Calculated properties

Within PET-OMat-S+D3(BJ) (machine-learned potential), Hg3S2Te (P3m1, No. 156) is found to have a mean atomic volume of 28.9 A^3/atom.
Within SevenNet-0 (machine-learned potential), rocksaline MgMoN2 is found to have a mean atomic volume of 9.9 A^3/atom. As measured, it has a volume of 9.68 Å³/atom (298 K, diffraction).
Pt (Fm-3m) was studied in r²SCAN, where its electronic DOS in a window of about ±0.2 eV centered on the Fermi energy equals 1.746 states/eV per atom, its average v_F equals 4.386 10⁵ m/s, its ħω_p (directional average) equals 8.862 eV and its orientationally averaged ρλ figure of merit equals 3.598 10⁻¹⁶ Ω m². As measured, Pt (Fm-3m) has a plasma energy of 5.15 eV (Drude fit by eye to infrared optical constants).
Ag2Cl6NaSc (R3, No. 146) was studied in MACE-MPA-0 (machine-learned potential), where its formation energy from the elements equals -1.50 eV per atom.
Within HSEsol, AlC4Ta2Ti (P2/m, No. 10) is found to have a calculated energy gap of 0.00 eV.
Within HSE, AsB5N3P (Imm2, No. 44) (pressure: 4 GPa) is found to have a calculated E_g (direct) of 1.258 eV.
gamma′-Co3Ta (under biaxial strain of +0.8% in the (111) plane) was studied in PBEsol+DMFT, where its largest screened d-shell local moment in the paramagnetic phase equals 0.222 Bohr magnetons, its highest instantaneous on-site magnetic moment of the d electrons equals 1.444 Bohr magnetons and its ratio of the quasiparticle effective mass to the band mass equals 1.493.
K2Na2O4Si (C2/m, No. 12) was studied in r2SCAN+D3(BJ), where its mean atomic volume equals 13.2 A^3/atom.
Au2Cs2SSe3 (Amm2, No. 38) was studied in r²SCAN, where its calculated E_g (direct) equals 1.461 eV.
ruthenium monosilicide (Pnma, No. 62) was studied in r²SCAN, where its mean atomic volume equals 13.4 A^3/atom.
Within HSE, CInMo2 (R3m, No. 160) is found to have a formation energy from the elements of -0.02 eV per atom.
Rb2Ra2O3 (C2/m) was studied in r²SCAN, where its calculated energy gap equals 0.87 eV.
Hf2NTi (Immm, No. 71) was studied in HSE (remark: doubtful: it includes the strain energy of another functional's geometry), where its formation energy from the elements equals -0.99 eV per atom.
Within GGA-PBEsol, InAl2P2Bi (Cm) is found to have an electron band mass of 0.07 m_e.
Ga3Ge2O14SbSr3 (P321, No. 150) (under biaxial strain of +1.5% in the (0001) plane) was studied in evGW@r2SCAN, where its calculated energy gap equals 6.13 eV.
Within SG4, B2AsN (P-4m2) (+0.5% biaxial strain in the (001) plane) is found to have a lowest ω_opt(Γ) (< 0 if imaginary) of 297.0 1/cm.